Computed values

[GGA-PBEsol] cubic gallium phosphide, neutral phosphorus antisite on the gallium site, Ga-rich limit, 32-atom supercell: formation energy E_f = 3.57 eV
[GGA-PBEsol] Ca2Au2Pb (P4/mbm, no. 127), (100) surface, d_slab = 7.9 Å: average nearest-neighbor distance ⟨dNN⟩ = 2.936 angstrom, slab thickness between the outermost nuclei = 6.244 angstrom, closest atom–atom distance = 2.851 angstrom
[GGA-PBE] TiSnO4 (Cmmm), (010) surface, 10.1 Å film: surface energy γ = 0.73 J/m²
[PET-OMat-S+D3(BJ) (machine-learned potential)] BiSbSeTe2 (R3m, no. 160), two-dimensional crystal, 2-layer stack: energy of cleavage = 0.40 J/m²
[GGA-PBE] gallium arsenide, thin (10-10)-oriented layer, ≈10-Å-thick layer: VBM depth below vacuum = 4.85 eV
[GGA-PBE] TaNbN2 (Pmma, no. 51): lattice parameter along the a axis = 5.597 angstrom, cell length b = 2.978 angstrom, c-axis lattice parameter = 5.152 angstrom
[HSE06@PBE] hexagonal germanium dioxide, (0001) surface, d_slab = 13.4 Å: VBM depth below vacuum = 9.77 eV
[MACE-MPA-0+D3(BJ) (machine-learned potential)] platinum dioxide (P6_3mc, no. 186): E_form = -0.59 eV per atom; vs measured: PtO2 (phase not stated): formation enthalpy -133.98 kJ/mol (298 K)
[r2SCAN+rVV10] Ga2AlAsSb2 (Imm2, no. 44), (010) surface, d_slab = 8.6 Å: CBM depth below vacuum = 3.97 eV
[PBEsol+D3] bismuth bromide (C2/m, no. 12), lead incorporated on the bismuth sublattice, substitution level 1/8: calculated widest band gap in the vicinity of the Fermi level = 2.268 eV, calculated energy gap between occupied and unoccupied states = 0.064 eV
[PET-OMAD-S (machine-learned potential)] MoSTe, sheet: mean in-plane stiffness (2D Young's modulus) = 106.3 N/m
[WC] SnPtS4 (P2/m, no. 10): electron effective mass m* = 0.45 mₑ
[HSE06@PBE] BSbO4 (I41/amd), (110) surface, 4.4 Å film: CBM depth below vacuum = 6.15 eV
[GGA-PBE] InAlPSb (R3m): volume = 28.0 Å^3/atom
[GGA-PBEsol] HfZr3O8 (I-42m, no. 121), neutral missing oxygen atom (next to 1 Hf and 1 Zr), supercell size: 24 atoms: largest displacement of a host atom = 0.177 angstrom
[r²SCAN] In2PAs (P2_13, no. 198), (001) surface, d_slab = 3.7 Å: calculated band gap = 2.05 eV
[SevenNet-l3i5 (machine-learned potential)] GaScO3 (C2/m, no. 12): bulk modulus K = 144 GPa
[PET-OMat-S (machine-learned potential)] TiNbSiGe (Cm, no. 8), (010) surface, d_slab = 5.4 Å: surface energy γ = 1.35 J/m²
[r2SCAN+D3(BJ)] γ-indium monoselenide, two-dimensional crystal, 1-layer slab: CBM depth below vacuum = 4.25 eV; vs measured: InSe (layered, R3m): electron affinity 4.45 eV (few layers)
[GGA-PBE] AgCd (P-6m2, no. 187), (11-20) surface, d_slab = 10.5 Å: electron work function = 4.16 eV
[GGA-PBE] TaW2C3 (P-6m2, no. 187): N(E) within ~0.2 eV of EF = 0.345 states/eV per atom
[PBE+D3(BJ)] SnMoS4 (P2_1/m, no. 11): N(E) within ~0.4 eV of EF = 0.253 states/eV per atom
[MACE-MPA-0 (machine-learned potential)] Cs2Rb2IrCuC4 (P3m1, no. 156): volume = 27.4 Å^3/atom
[GGA-PBEsol] NaLiTaNbS6 (R3, no. 146): volume = 20.6 Å^3/atom